Ba3NiO4 [R-3c]
functional: DFT (PBEsol)
length of lattice vector a: 7.738 angstrom
unit-cell parameter c: 16.49 angstrom
crystallographic density D_x: 6.229 g cm⁻³
mean NN distance: 2.258 angstrom
average O nearest-neighbor distance: 2.035 angstrom

BaCaCuBiO5 [P4mm], K substituting for Ca, 1 in 4
functional: DFT (PBEsol)
length of lattice vector a: 3.987 angstrom
unit-cell parameter c: 8.556 angstrom
average bond length at the dopant site (8 nearest neighbors): 2.705 angstrom
change in cell volume per atom: 0.546 %

Fe15Ni [Pm-3m], Co substituting for Fe (site 4 of 4), 1 in 30
functional: r2SCAN meta-GGA
length of lattice vector a: 5.709 angstrom
average bond length at the dopant site (8 nearest neighbors): 2.452 angstrom
change in cell volume per atom: -0.340 %

AlPdMg2 [No. 194]
functional: r2SCAN meta-GGA
length of lattice vector a: 4.387 angstrom
unit-cell parameter c: 8.642 angstrom
crystallographic density D_x: 4.196 g cm⁻³
mean NN distance: 2.699 angstrom
shortest interatomic distance: 2.533 angstrom

InAg3La3 [No. 2]
functional: r2SCAN meta-GGA
length of lattice vector a: 4.620 angstrom
b-axis length: 6.090 angstrom
unit-cell parameter c: 15.31 angstrom
crystallographic density D_x: 7.210 g cm⁻³
mean NN distance: 2.984 angstrom
shortest interatomic distance: 2.767 angstrom

Au4Si [No. 20]
functional: r2SCAN meta-GGA
length of lattice vector a: 5.971 angstrom
b-axis length: 7.818 angstrom
unit-cell parameter c: 7.856 angstrom
crystallographic density D_x: 14.78 g cm⁻³
mean NN distance: 2.480 angstrom
shortest interatomic distance: 2.467 angstrom

Al3RhHf2 [No. 166], Ge substituting for Al (Ge_Al), 8.33% Ge substitution
functional: r2SCAN meta-GGA
length of lattice vector a: 5.251 angstrom
unit-cell parameter c: 12.51 angstrom
average bond length at the dopant site (6 nearest neighbors): 2.626 angstrom
change in cell volume per atom: -0.317 %

BiAgBa [No. 194]
functional: r2SCAN meta-GGA
length of lattice vector a: 4.982 angstrom
unit-cell parameter c: 9.337 angstrom
lab value: a = 4.942, c = 9.125 Å (293 K, diffraction)

VNb4C5 [No. 12]
functional: r2SCAN meta-GGA
length of lattice vector a: 10.38 angstrom
b-axis length: 3.131 angstrom
unit-cell parameter c: 7.670 angstrom

Co3Ir3WTa [No. 38], Mn substituting for Ir (Mn_Ir) (site 1 of 2), 1 of 12 replaced
functional: r2SCAN meta-GGA
length of lattice vector a: 4.271 angstrom
b-axis length: 5.378 angstrom
unit-cell parameter c: 9.145 angstrom
average bond length at the dopant site (12 nearest neighbors): 2.618 angstrom
change in cell volume per atom: -0.865 %

Bi2Pd3S2 [No. 199], Sn substituting for Bi (Sn_Bi), 1 of 8 replaced
functional: r2SCAN meta-GGA
length of lattice vector a: 8.369 angstrom
average bond length at the dopant site (3 nearest neighbors): 2.713 angstrom
change in cell volume per atom: -0.761 %

chalcopyrite CuBSe2, Mn substituting for B (Mn_B), 1 of 10 replaced
functional: r2SCAN meta-GGA
length of lattice vector a: 5.308 angstrom
unit-cell parameter c: 9.884 angstrom
average bond length at the dopant site (4 nearest neighbors): 2.413 angstrom
change in cell volume per atom: 3.021 %

InAl3P3As [Amm2], S substituting for P (next to 3 Al and 1 In), 1 in 12
functional: r2SCAN meta-GGA
length of lattice vector a: 3.960 angstrom
b-axis length: 8.036 angstrom
unit-cell parameter c: 11.19 angstrom
average bond length at the dopant site (4 nearest neighbors): 2.490 angstrom
change in cell volume per atom: -0.343 %

In2LiSr3 [No. 10]
functional: r2SCAN meta-GGA
length of lattice vector a: 5.771 angstrom
b-axis length: 4.092 angstrom
unit-cell parameter c: 9.208 angstrom
crystallographic density D_x: 4.016 g cm⁻³
mean NN distance: 3.506 angstrom
mean nearest-neighbour (NN) distance of lithium for a coordination number of 14: 3.788 angstrom

ordered W0.25Mo0.75S1.5Se0.5 [No. 44]
functional: r2SCAN+D3(BJ)
length of lattice vector a: 3.203 angstrom
b-axis length: 25.11 angstrom
unit-cell parameter c: 5.541 angstrom

Chevrel-phase Mo6YS8
functional: r2SCAN meta-GGA
length of lattice vector a: 9.143 angstrom
unit-cell parameter c: 11.32 angstrom
lab value: a = 9.08, c = 11.25 Å (rhombohedral, hexagonal axes)